Computed values

Al2SSe2 (Imm2) / MN12-SX / theoretical band gap 3.3 eV
CGeSi10 (P3m1), +1.5% biaxial strain in the (11-20) plane / r2SCAN meta-GGA / theoretical band gap 0.0 eV
InAlPBi (P2221) / LAK (remark: doubtful: the gap is so narrow that the bands may be crossed or inverted) / theoretical band gap 0.1 eV
CdHgSe8Zn6 (P-42m) / DFT-LDA / theoretical band gap 0.6 eV
α-Sn, at 2 GPa / HSE06 hybrid DFT / theoretical band gap 0.0 eV; vs experiment: Sn (α (gray tin), Fd-3m) at ambient pressure: band gap 0.0 eV (zero-gap)
Rb2Mg2PAs (P4mm) / DSH / theoretical band gap 2.3 eV
As2K3RbZn (R3m) / PBEsol0 / theoretical band gap 1.9 eV
CuBS2 (I-42d), +4.5% uniaxial strain along [001], other dimensions held / GLLB-SC / theoretical band gap 3.5 eV; vs experiment: unstrained CuBS2 (I-42d): band gap 3.61 eV (powder, UV-Vis diffuse reflectance)
C6HfMoSi4 (Pmm2) / HSE12s / theoretical band gap 0.0 eV
SSe3Sr4 (Pmmm) / DFT-LDA / theoretical band gap 2.1 eV
AgAlSTe (I2_12_12_1) / HSE06 hybrid DFT / theoretical band gap 1.9 eV
AgAsSc2Se2 (I-4m2), +3% uniaxial strain along [100], other dimensions held / DD-r²SCANH / theoretical band gap 2.2 eV
TiIr (Cmmm), -1.5% biaxial strain in the (001) plane / HSE06 hybrid DFT / theoretical band gap 0.0 eV; vs experiment: unstrained TiIr (phase not stated): band gap 0 eV (a metal, no gap)
Rh3Ag (Cmmm) / HISS / theoretical band gap 0.0 eV
In2S3 (R-3c), +1.5% shear strain between [0001] and [1-100] / DD-r²SCANH / theoretical band gap 1.8 eV; vs experiment: unstrained In2S3 (β, I41/amd): band gap 2.0 eV (direct)
Ge2Si3Sn (I-4m2), +1.2% uniaxial strain along [001] / HSE06 hybrid DFT / theoretical band gap 0.8 eV
Ga5P3Sb2 (Imm2), on the lattice of In5P3Sb2 / HSE06 hybrid DFT / theoretical band gap 0.0 eV
CdRh2 (Fd-3m) / OFR2 / theoretical band gap 0.0 eV
GePd2SiTi2 (R3m) / HSE06 hybrid DFT / theoretical band gap 1.1 eV
zinc-blende BP (F-43m), -2% biaxial strain in the (110) plane / HSE06 hybrid DFT / theoretical band gap 1.7 eV; vs experiment: unstrained BP (zincblende, F-43m): band gap 2.1 eV (300 K)
N2TiZn (I-42d), +4.5% biaxial strain in the (001) plane / PBEsol+DMFT / theoretical band gap 2.6 eV
La2Rh2Ag (P2/m), +1.2% biaxial strain in the (001) plane / r²SCAN+SOC / theoretical band gap 0.0 eV
body-centered tetragonal OZn / GW (G0W0 from PBEsol) / theoretical band gap 2.2 eV; vs experiment: OZn (wurtzite, P63mc): band gap 3.37 eV (bulk)
CdSe3Te2Zn4 (R3m) / DFT (PBEsol) / theoretical band gap 0.0 eV